DFT results

Formula  Space group  Case  Theory  Remark  Result  expt.
orthorhombic Nb2VCu2  Fmmm, No. 69  -  GGA-PBEsol  doubtful: it relaxed to a cell whose proportions differ from the given one's by over 8%  density of states within about 0.4 eV of the Fermi level 0.670 states/eV per atom  -
tetragonal YMoGe  P4/nmm, No. 129  at the lattice parameters of YTaGe  GGA-PBEsol  without LO-TO splitting  top optical phonon 238 cm⁻¹  -
rhombohedral Cu3Co  R-3m, No. 166  -  EAM (force field)  -  volume 12.2 Å³ per atom  -
rhombohedral Ba2La4SO7  R3m, No. 160  +4.5% (0001) biaxial strain  PET-OMAD-S+D3(BJ) (machine-learned potential)  -  volume 21.3 Å³ per atom  -
hexagonal PtPd  P-6m2, No. 187  -  PBEsol+SOC  -  density of states within about 0.2 eV of the Fermi level 1.835 states/eV per atom  -
monoclinic Ni9CuAg2  C2/m, No. 12  -  PBEsol+DMFT  -  largest lasting moment of a d shell in the paramagnet 0.358 μB; largest instantaneous moment of a d shell 1.043 μB; mass enhancement of the quasiparticles 2.522  -
PbZn3Te2Se2  Cmm2  -  OFR2  -  volume 27.5 Å³ per atom  -
Hf2VIn  P4/mmm  -  HSE  -  lowest optical phonon at the zone centre (negative if imaginary) 90.20 cm⁻¹  -
tungstenite (WS2)  P63/mmc, No. 194  +1.12% shear, axes [11-20] and [0001]  rVV10  -  calculated smallest direct gap 1.698 eV  unstrained WS2 (P63/mmc): smallest direct gap = 1.97 eV (spectroscopic ellipsometry)
Sr2YInAg2Se6  Cm  -  GGA-PBEsol  -  hole mass (harmonic mean over directions) 0.226 m_e; shear modulus (Hill average) 22.62 GPa; Young's modulus (Hill average) 59.77 GPa; Poisson's ratio (Hill average) 0.321; longitudinal speed of sound in a polycrystal 3.796 km/s  -
tetragonal Fe5Al4Si  P4/mmm, No. 123  +1.5% (110) biaxial strain  HSE  doubtful: the cell isn't fully relaxed  volume 12.2 Å³ per atom  -
cubic double perovskite Sr2AlTaO6  -  under an applied pressure of 4 GPa  HSE  -  volume 11.6 Å³ per atom  -
CoB2  Pmmn  -  PET-OMat-S (machine-learned potential)  -  energy of formation -0.14 eV per atom  -
orthorhombic Ga2AlP2As  Imm2, No. 44  +3% (010) biaxial strain  GGA-PBEsol  -  lowest optical phonon at the zone centre (negative if imaginary) 95.91 cm⁻¹  -
Cs2H4AsP  Imm2  -  r²SCAN-L  -  hole mass (harmonic mean over directions) 0.675 m_e  -
tetragonal GeSi2  I41/amd, No. 141  under an applied pressure of 1 GPa  HSE  -  calculated band gap 1.07 eV  -
CuCN2  Cmcm  on the lattice of NiCN2  GGA-PBEsol  doubtful: the cells may be in different spin or electronic states, so their differences needn't come from the stated change  highest zone-centre vibration of the computed cell 2004 cm⁻¹  -
tetragonal BaAuZn2Sn  I4mm, No. 107  -  PET-MAD-S 1.6 (machine-learned potential)  -  volume 24.3 Å³ per atom  -
monoclinic CaMgK2I6  Pm, No. 6  at the lattice parameters of CaMgTl2I6  rVV10  -  lowest optical phonon at the zone centre (negative if imaginary) 11.81 cm⁻¹  -
rhombohedral Ca3LaY3O9  R3, No. 146  -  HISS+SOC  -  calculated smallest direct gap 6.269 eV  -
cubic K2CdF6  Fm-3m, No. 225  -  GGA-PBEsol  -  lowest optical phonon at the zone centre (negative if imaginary) 16.64 cm⁻¹  -
orthorhombic W2IrNi  Pmmm, No. 47  -  WC  -  volume 14.0 Å³ per atom  -
tetragonal CoPt5Fe2  I4/mmm, No. 139  -  r²SCAN  -  density of states within about 0.2 eV of the Fermi level 0.484 states/eV per atom; spin polarisation near the Fermi level -19.96 %; largest spin moment on one atom 3.490 μB  -
trigonal TiMo3Se2Te6  P3m1, No. 156  uniaxially strained by -2% along [1-100]  r²SCAN+rVV10  without LO-TO splitting  top optical phonon 328 cm⁻¹  -